With DFT-PBE, we obtain for ScGa2Al3N6 (space group P3m1) a hole effective mass m$_{h}$* harmonically averaged over directions of 0.612 m₀. With DFT-PBEsol, we obtain for Cs2NaInCl6 (space group Fm-3m) (+1.6% biaxial strain in the (001) plane) a mean atomic volume of 29.6 Å3/atom. Experiment gives Si0.5Ge0.5 (diamond-type random alloy, Fd-3m) a highest zone-centre phonon of 490 cm⁻¹ (film, 300 K, Raman scattering). With SCAN, we obtain for SiGe (space group Pmma) (at 6 GPa) (remark: without LO-TO splitting) an ω$_{max}$(Γ) of 531 cm⁻¹. Calculations on Sn$_{4}$S$_{3}$Se (space group R-3m, rhombohedral) (fixed Ge$_{4}$S$_{3}$Se cell) with DFT-PBEsol yield a mean nearest-neighbor separation of 2.685 angstrom and an average nearest-neighbor distance at the 6-coordinate Sn site of 2.698 angstrom. Calculations on AgSnTeSe (space group R3m) with DFT-PBE yield an average Fermi velocity of 7.989 10⁵ m/s. Calculations on AlFeLa$_{2}$O$_{6}$ (space group R-3, rhombohedral) with DFT-PBE yield a mean atomic volume of 11.4 Å3/atom. Calculations on a sheet of BiSbSe3 with DFT-PBE yield a mean nearest-neighbor separation of 2.863 angstrom, an out-of-plane distance between the outermost atoms of 6.998 angstrom, a lattice parameter along the a axis of 4.123 angstrom, a length of lattice vector b of 7.155 angstrom and a mean first-shell distance at the Se site of 2.955 angstrom. Calculations on C15 Co$_{2}$Sc with SevenNet-l3i5 (machine-learned potential) yield a lowest ω$_{opt}$(Γ) (< 0 if imaginary) of 110.9 cm⁻¹.